lonsdaleite (C) [P63/mmc] by r2SCAN meta-GGA -> cell volume per atom 5.7 Å³/atom [experiment: volume 5.66 Å³/atom (diffraction)]
Pb8S6SeTe [R-3m], -1% uniaxial strain along [0001] by DFT (PBE) -> cell volume per atom 28.3 Å³/atom
In4AsSb3 [Amm2] by DFT (PBEsol) -> cell volume per atom 33.0 Å³/atom
WReSe3Te [P3m1], at 6 GPa by r2SCAN+D3(BJ) -> cell volume per atom 19.9 Å³/atom
AlAs by DFT (PBE) -> cell volume per atom 23.5 Å³/atom [experiment: volume 22.67 Å³/atom (diffraction)]
Mg3CdS2Se2 [P3m1], under 8 GPa by MACE-MPA-0 (machine-learned potential) -> cell volume per atom 22.8 Å³/atom
SnSe2 [Ibam], [100] axis strained uniaxially by +1.5% by PBE+D3(BJ) -> cell volume per atom 31.6 Å³/atom [experiment: unstrained SnSe2 (P-3m1): volume 25.73 Å³/atom (diffraction)]
In3Y2BP6 [Cm] by DFT (PBE) -> cell volume per atom 24.1 Å³/atom
Pb2GeGa5 [P3m1] by DFT (PBEsol) -> cell volume per atom 24.9 Å³/atom
Zn7S4Se3 [R3m] by DFT (PBEsol) -> cell volume per atom 20.6 Å³/atom
CaNi2SbBi [P4/nmm] by DFT (PBE) -> cell volume per atom 21.2 Å³/atom
In6PAs5 [P3m1], -1.2% biaxial strain in the (0001) plane by DFT (PBEsol) -> cell volume per atom 27.3 Å³/atom
Al2InSc2N5 [Immm], under 6 GPa by DFT (PBEsol) -> cell volume per atom 10.2 Å³/atom
NbWS4 [P-6m2], -1% equibiaxial strain in (0001) by GFN1-xTB (tight binding) -> cell volume per atom 16.5 Å³/atom
KGeI3 [Pm-3m] by PET-OMat-S (machine-learned potential) -> cell volume per atom 42.3 Å³/atom
ZnTe [P63mc] by DFT (PBE) -> cell volume per atom 29.6 Å³/atom [experiment: ZnTe (F-43m): volume 28.22 Å³/atom (diffraction)]